Task: estimate the B3LYP result for KI (Fm-3m).
Answer: high-frequency dielectric constant ε_∞ 2.60
Measurements on it find an electronic permittivity of 2.6 (square of refractive index).

Task: estimate the vdW-DF3-opt2 result for CsYHgSe₃ (Cmcm).
Answer: V/N 30.6 A^3/atom
In the lab, it shows a volume of 30.65 Å³/atom (153 K, diffraction).

Q: What does LDA give for EuCd₂P₂ (P3̄m1)?
A: The V/N is 21.2 A^3/atom.

Task: estimate the r²SCAN+D3 result for gamma-CuBr (F-43m) (remark: of the electrons alone, at long wavelengths).
Answer: refr. index 2.26 and refractive index anisotropy (Δn) 0.000
Experimentally, CuBr (F-43m) has a refractive index of 2.16 (zincblende, single crystal, at 535 nm, 298 K).

Q: What does r²SCAN, corrected for spin-orbit coupling give for cubic boron antimonide?
A: The formation energy from the elements is 0.31 eV per atom.

Q: What does r²SCANh give for Ti₂AlN MAX phase?
A: The V/N is 12.9 A^3/atom.

Task: estimate the RPA result for Fe₂MnGa (Fm3̄m) (with r2SCAN cell and atomic positions) (remark: from α-Mn).
Answer: formation energy from the elements -0.10 eV per atom

Q: What does HSE06+D3 give for barium orthovanadate (Ba₃V₂O₈) (R3̄m)?
A: The calculated band gap E_g is 5.55 eV.
Measurements on Ba3V2O8 (R-3m) find an optical gap of 4.0 eV (rhombohedral, fundamental absorption boundary, optical absorption).

Q: What does HSEsol give for iridarsenite (iridium diarsenide) (P2₁/c)?
A: The calculated band gap E_g is 1.46 eV.
As measured, it has an optical gap of 1.0 eV (298 K, approximate).

Task: estimate the RPBE result for Tl₂TeI₆ (P2₁/c) (remark: it relaxed far from the starting structure).
Answer: V/N 57.1 A^3/atom
Measurements on Tl2TeI6 (P21/c) find a volume of 40.12 Å³/atom (diffraction).

Q: What does PBEsol give for Ruddlesden–Popper Sr₃Ti₂O₇ (I4/mmm)?
A: The formation energy from the elements is -3.20 eV per atom.

Task: estimate the vdW-DF-cx result for CdCl2-type CoCl2 (R-3m).
Answer: spin magnetic moment of Co 2.47 Bohr magnetons
As measured, CoCl2 (R-3m) has an ordered moment of 3.1 μB (rhombohedral, for Co, neutron diffraction).

Q: What does revPBE+D3 give for orthorhombic calcium tin oxide?
A: The formation energy from the elements is -2.30 eV per atom.

Task: estimate the HSEsol result for AgPd(IO₃)₃ (P1̄).
Answer: formation energy from the elements -0.27 eV per atom

Q: What does r²SCAN0 give for villiaumite (sodium fluoride)?
A: The formation energy from the elements is -3.01 eV per atom.
Experiment gives NaF (Fm-3m) a formation enthalpy of -569 kJ/mol (standard enthalpy).

Q: What does HSE06+D3 give for BiCuOSe (P4/nmm)?
A: The isotropic modulus of rigidity is 46.9 GPa, the E (polycrystalline average) is 122 GPa, the isotropic Poisson's ratio is 0.297, the second-order elastic constant C11 is 176 GPa, the second-order elastic constant C12 is 80.4 GPa and the second-order elastic constant C13 is 71.6 GPa.
In the lab, it shows a Young's modulus of 76.5 GPa (298 K) and a Poisson's ratio of 0.25 (298 K).

Task: estimate the HSE06 result for Ba₃GeS₅ (Pnma).
Answer: calculated band gap E_g 3.24 eV
When it is measured, the band gap is 3.0 eV (orthorhombic, single crystal).

Task: estimate the r²SCAN+D4 result for KNbO3 (Pm-3m).
Answer: a 3.990 Å
When it is measured, a = 4.007 Å (perovskite, single lattice constant given, cubic cell implied).

Q: What does PBE give for strontium magnesium tetrafluoride (SrMgF₄) (P2₁)?
A: The cell parameter along the b axis is 17.081 Å, the lattice parameter c is 7.891 Å and the β angle is 104.84 degrees.

Q: What does r²SCAN give for Ti₄Ni₂O (Fd3̄m)?
A: The formation energy from the elements is -1.15 eV per atom.

Task: estimate the HSE06 result for neodymium aluminum oxide (NdAlO₃) (R3̄c) (remark: 4f levels left out).
Answer: calculated minimum direct band gap 5.87 eV

Q: What does r²SCAN+U give for infinite-layer LaNiO₂?
A: The bulk elastic modulus is 155 GPa.

Q: What does vdW-DF-cx give for chromium tetraphosphide (CrP₄) (C2/c)?
A: The sound velocity, longitudinal is 8.35 km/s, the transverse sound velocity is 5.18 km/s and the T_Debye is 684 K.

Task: estimate the r²SCANh result for manganese dibromide (MnBr₂) (P3̄m1).
Answer: spin magnetic moment of Mn 4.55 Bohr magnetons
In the lab, MnBr2 (P-3m1) shows an ordered moment of 5 μB (trigonal, for Mn, 1.35 K).

Task: estimate the PBE0 result for ThOSe (P4/nmm).
Answer: calculated minimum direct band gap 2.21 eV
When ThOSe (P4/nmm) is measured, the band gap is 1.65 eV (single crystal, single-crystal optical absorption).

Task: estimate the AM05 result for Cr2O3 (R-3c) (remark: in its own antiferromagnetic order).
Answer: magnetization M 0.00 μ_B/atom

Q: What does RPBE give for hcp magnesium metal?
A: The V/N is 23.7 A^3/atom.
Measurements on it find a volume of 23.24 Å³/atom (diffraction).

Q: What does QSGW give for α-caesium chloride (structure from r2SCAN with the rVV10 vdW correction)?
A: The calculated minimum direct band gap is 9.45 eV.
As measured, CsCl (Pm-3m) has a band gap of 8.3 eV.

Task: estimate the LAK result for Rb₃Sb₂Br₉ (P3̄m1).
Answer: formation energy from the elements -1.25 eV per atom

Task: estimate the AM05 result for calcite calcium carbonate (R3̄c).
Answer: a 5.004 Å and lattice parameter c 17.070 Å
In the lab, it shows a = 4.99, c = 17.002 Å (trigonal).

Q: What does HSE06+D3 give for CsCl-type thallous bromide?
A: The ω_max(Γ) with LO-TO splitting is 115 cm⁻¹ and the zone-centre longitudinal optic mode frequency is 115 cm⁻¹.
When it is measured, the zone-centre LO phonon is 101 cm⁻¹ (infrared reflectivity oscillator fit).

Task: estimate the BEEF-vdW result for gallium(III) arsenide (GaAs).
Answer: second-order elastic constant C33 93.1 GPa, second-order elastic constant C44 49.3 GPa and second-order elastic constant C66 49.3 GPa
When it is measured, the C44 is 59.44 GPa (single crystal, 300 K).